Simulation summary

[SOGGA] Cd3Mg2S4Se (space group Imm2) (remark: doubtful: it includes the strain energy of another functional's geometry): formation energy = -0.84 eV atom⁻¹
[PET-MAD-S 1.6 (machine-learned potential)] SnPb2Si13 (space group P-42m), (001) biaxial strain, ε = -1.2%: ΔE vs. the undeformed cell = 2.471 meV atom⁻¹, half-trace of the in-plane stress tensor (compression negative) = -1.444 GPa
[HISS] K2Li2HfTe4 (space group C2/m): θD from elastic constants = 190.8 K
[r2SCAN] Y3O (space group P6322): V/N = 23.4 Å³ per atom
[MACE-MPA-0 (machine-learned potential)] TiVAl (space group I4mm): shear modulus (VRH average) = 40.06 GPa, polycrystalline Young's modulus (Hill) = 106.9 GPa, c11 = 120.9 GPa, c12 = 107.9 GPa, c13 = 85.64 GPa, c33 = 173.5 GPa
[r2SCAN] NbPtCo2 (space group Amm2): magnetic moment = 0.47 μB per atom
[HSE06] MnPd (space group P4/mmm), 3 GPa (remark: not the ground state): magnetic moment = 2.39 μB per atom
[LDA] InGa3As3Sb (space group P3m1): V/N = 24.9 Å³ per atom
[PBEsol] CuPS3 (space group P4_2/mnm): me* = 1.83 m_e
[HSE06] Mg2ZrPbO6 (space group R3), (0001) biaxial strain, ε = +3%: V/N = 12.1 Å³ per atom
[HSE06] YAlGeO5 (space group Pbam): theoretical minimum direct band gap = 5.916 eV
[LAK] ZnIn2S2TeSe (space group P1): median optical excitation energy = 5.624 eV
[EV93] Pb3Ge3Si2 (space group R3m): density of electronic states g(E) within roughly 0.2 eV on either side of the Fermi level = 0.265 states/eV per atom
[HISS] rutile NbO2 (space group P42/mnm): density of electronic states g(E) within roughly 0.2 eV on either side of the Fermi level = 0.161 states/eV per atom, shear modulus (VRH average) = 123.5 GPa, polycrystalline Young's modulus (Hill) = 323.6 GPa, ΔE relative to I41/a = 95.24 meV atom⁻¹, Poisson's ratio (Hill) = 0.310, longitudinal acoustic velocity (polycrystalline average) = 8.654 km s⁻¹; vs observed: NbO2 (tetragonal, I41/a): shear modulus 97.7 GPa (298 K, Hill average from single-crystal constants, ultrasonic pulse), Poisson's ratio 0.318 (298 K, Hill average from single-crystal constants, ultrasonic pulse), longitudinal speed of sound 7.832 km/s (296 K, Hill average from single-crystal constants, ultrasonic pulse)
[PBEsol] La2OSeF2 (space group R-3m), at 12 GPa: V/N = 16.3 Å³ per atom
[PET-OMat-S (machine-learned potential)] Sc8Ge4TeSe3 (space group R-3m): c44 = 56.23 GPa, Poisson's ratio (Hill) = 0.257, longitudinal acoustic velocity (polycrystalline average) = 5.035 km s⁻¹, S-wave velocity of the polycrystalline material = 2.879 km s⁻¹, θD from elastic constants = 341.5 K
[AM05] Li3N (space group P6/mmm), (0001) biaxial strain, ε = -2%: theoretical minimum direct band gap = 1.271 eV
[HSE06] Ce2Pt4ZnSn3 (space group P-4m2), (110) biaxial strain, ε = -2.25%: theoretical electronic band gap = 0.00 eV
[PBEsol] Cs3TlF6 (space group I4/mmm): formation energy = -2.40 eV atom⁻¹
[rev-vdW-DF2] Sn3S3Se2Te (space group P3m1), -1.6% biaxial strain in the (0001) plane: ΔE vs. the undeformed cell = 5.142 meV atom⁻¹, half-trace of the in-plane stress tensor (compression negative) = -1.888 GPa
[DD-PBE0] perovskite YScO3, uniaxial [100] strain of +1.5%, laterally clamped: theoretical electronic band gap = 6.53 eV; vs observed: YScO3 (amorphous): band gap 6.0 eV (film)
[LDA] SrCaCo4As4 (space group I422): density of electronic states g(E) within roughly 0.2 eV on either side of the Fermi level = 0.444 states/eV per atom
[rSCAN] BaAuAgGe2 (space group I-4m2): density of electronic states g(E) within roughly 0.2 eV on either side of the Fermi level = 0.345 states/eV per atom
[HSE12s] Fe3Al2Sn (space group P-3m1): magnetic moment = 1.16 μB per atom
[MACE-MPA-0 (machine-learned potential)] Ga6BAs7 (space group R3m): bulk modulus K = 70 GPa
[PBEsol] CoAg4Cu3 (space group P3m1), (10-10) biaxial strain, ε = +0.75%: density of electronic states g(E) within roughly 0.2 eV on either side of the Fermi level = 0.506 states/eV per atom, degree of spin polarisation around EF = -41.54 %, maximum site-projected spin moment = 1.778 μB, ΔE vs. the undeformed cell = 0.720 meV atom⁻¹, half-trace of the in-plane stress tensor (compression negative) = 1.362 GPa
[r2SCAN+SOC] SnSi3 (space group P-4m2): theoretical electronic band gap = 0.32 eV
[PBEsol] L10 AuCu (space group P4/mmm): density of electronic states g(E) within roughly 0.2 eV on either side of the Fermi level = 0.304 states/eV per atom, Fermi velocity averaged over the Fermi surface = 10.87 10⁵ m/s
[HSE06+D3(BJ)] C12H18Cd2Cl4N6S2 (space group P-1): V/N = 11.9 Å³ per atom; vs observed: volume 12.17 Å³/atom (150 K, diffraction)
[r2SCAN] CrFe4Rh (space group F-43m), under biaxial strain of +2.25% in the (001) plane, other dimensions fixed: magnetic moment = 2.57 μB per atom
[HSE06] AlIn2GaP3Sb (space group Pm), (001) biaxial strain, ε = -0.8%: largest P–ligand distance in the first coordination shell = 2.625 Å, out-of-plane strain normal to (001) = 0.429 %
[PBEsol] HfPt2Se5Te (space group P3m1): theoretical electronic band gap = 0.00 eV